Computed values

Calculations on CdMnTe$_{2}$ [Cm] with HSEsol yield a magnetic moment of 0.00 μB per atom. With LDA, we obtain for Al$_{2}$PAs [P$\bar{4}$m2] a conduction-band effective mass of 0.29 m_0. With r²SCAN, we obtain for NiAg [R-3m] (+2% biaxial strain in the (11-20) plane) a DOS at E$_{F}$ of 0.989 states/eV per atom and an average Fermi velocity of 3.410 10⁵ m/s. Calculations on TiWC [P3m1] with PBEsol yield a mass density of 10.96 g/cm^3, an avg. NN distance r$_{NN}$ of 2.104 Å, a unit-cell edge length a of 2.983 Å, a unit cell dimension c of 4.792 Å and an average W-site bond length (3 nearest neighbors) of 2.118 Å. With PBEsol, we obtain for stannite CuZn$_{2}$GaS$_{4}$ (-1% [001] uniaxial strain) a volume per atom of 18.7 Å3/atom. Experimentally, unstrained CuZn2GaS4 (I-42m) has a volume of 19.03 Å³/atom (299 K, diffraction). Calculations on IrPtGeSi [P21/m] (-1.5% uniaxial strain along [010]) with MACE-MPA-0 (machine-learned potential) yield a strain energy E$_{s}$ of 1.396 meV per atom and an axial stress under uniaxial loading (tensile positive) of -1.937 GPa. Calculations on ZrTaTi$_{2}$Si$_{4}$ [Cmmm] (+1% [100] uniaxial strain) with PET-OMAD-S (machine-learned potential) yield a volume per atom of 15.4 Å3/atom. Calculations on Y$_{2}$In$_{2}$AlGaN$_{6}$ [Pm] with MACE-MPA-0+D3(BJ) (machine-learned potential) yield a bulk modulus B of 169 GPa.